Simulation summary

[HSEsol] monoclinic In2O5Sr2 (100) [C2/m], 4.8 Å film: calculated minimum direct band gap = 3.006 eV
[HSE06 hybrid DFT] tetragonal Cl4Cs2I2Pd (100) [I4/mmm], 8.0 Å film: calculated minimum direct band gap = 2.760 eV
[HISS] orthorhombic BaS3Te [Pnma]: calculated minimum direct band gap = 3.351 eV
[r2SCAN meta-GGA] Mg2Cd2ZnS5 [Imm2], (100) surface, 8.0 Å film: calculated minimum direct band gap = 2.727 eV
[HSE12s] orthorhombic ordered Rb0.5Li0.5Br (001) [Immm], 7.7 Å film: calculated minimum direct band gap = 5.032 eV
[MVS] monoclinic Mg2O4Zr (010) [C2/m], 8.3 Å film: calculated minimum direct band gap = 2.525 eV
[HSE06 hybrid DFT] Rb2MgZn2Se4 [C2/m], (010) surface, 6.0 Å film: calculated minimum direct band gap = 1.531 eV
[HSE03] orthorhombic AlP3Si (001) [Pnma], 9.1 Å film: calculated minimum direct band gap = 0.952 eV
[HSE06 hybrid DFT] orthorhombic SeZn (010) [Pmmn], 6.1 Å film: calculated minimum direct band gap = 2.857 eV [lab value: bulk SeZn (F-43m): band gap = 2.7 eV (bulk)]
[HSE06 hybrid DFT] tetragonal At2Cs2ORb2 (100) [I4/mmm], 14.2 Å film: calculated minimum direct band gap = 1.714 eV
[r2SCAN meta-GGA] tetragonal ordered Sn0.5Ge0.5Se2 [P-42c]: calculated minimum direct band gap = 0.919 eV
[HISS] orthorhombic In2S3 (100) [Imm2], 11.8 Å film: calculated minimum direct band gap = 3.334 eV [lab value: bulk In2S3 (β, I41/amd): smallest direct gap = 2.03 eV (300 K, optical)]
[N12] SrZrSe3 [Pnma]: calculated minimum direct band gap = 0.176 eV
[r2SCAN meta-GGA] orthorhombic Ba2F6Pb [Immm]: calculated minimum direct band gap = 5.760 eV
[r2SCAN+D3(BJ)-ATM] monoclinic BrClZr [P21/m]: calculated minimum direct band gap = 0.467 eV
[HSE06 hybrid DFT] RbKCl2 [Fm-3m], (110) surface, 10.8 Å film: calculated minimum direct band gap = 5.408 eV
[HSE12] Mg2Cd3SeTe4 [R3m], (11-20) surface, 4.5 Å film: calculated minimum direct band gap = 3.319 eV
[HISS] Mg2Cd3Se2Te3 [Imm2], (100) surface, 4.5 Å film: calculated minimum direct band gap = 3.045 eV
[HISS] monoclinic BK3P2 [C2/c]: calculated minimum direct band gap = 2.858 eV
[r2SCAN meta-GGA] rhombohedral F6PdZn (11-20) [R-3], 12.5 Å film: calculated minimum direct band gap = 1.130 eV
[HSE06 hybrid DFT] BaGa3 [P63/mmc], (10-11) surface, 3.6 Å film: calculated minimum direct band gap = 0.488 eV
[HSEsol] rhombohedral CaI2 [R-3m], 2D sheet, 4 layers: calculated minimum direct band gap = 5.237 eV
[HSE12s] ZrSnSe4 [P21/m], sheet, 1 layer: calculated minimum direct band gap = 1.685 eV
[rVV10] hexagonal Te2W [P-6m2], 2D sheet, 2 layers: calculated minimum direct band gap = 1.002 eV
[HSE06+D3] monoclinic Br2S2Zr [C2/m], 2D sheet, 1 layer: calculated minimum direct band gap = 2.593 eV
[r2SCAN+rVV10] rhombohedral MgO6Ti3 (11-20) [R-3], 10.3 Å film: calculated minimum direct band gap = 0.395 eV
[HSE06 hybrid DFT] tetragonal Ga2HgPo4 (101) [I-42m], 5.5 Å film: calculated minimum direct band gap = 1.685 eV
[HISS] tetragonal Cl5Fr2OTa [I4mm]: calculated minimum direct band gap = 4.934 eV, hole effective mass mh* harmonically averaged over directions = 2.365 m0
[DFT (PBEsol)] triclinic Ag2F8PdSn (110) [P-1], 11.2 Å film: calculated minimum direct band gap = 0.832 eV
[DFT-LDA] InAl3PAs3 [R3m]: calculated minimum direct band gap = 1.357 eV
[DFT-LDA] post-perovskite MgGeO3 [Cmcm], (110) surface, 8.1 Å film: calculated minimum direct band gap = 1.973 eV [lab value: bulk MgGeO3 (Pbca): optical gap = 5.68 eV (polycrystal, 295 K, diffuse reflectance)]
[DFT (PBEsol)] Sr5SnSe6 [C2/m], (010) surface, 19.6 Å film: calculated minimum direct band gap = 1.972 eV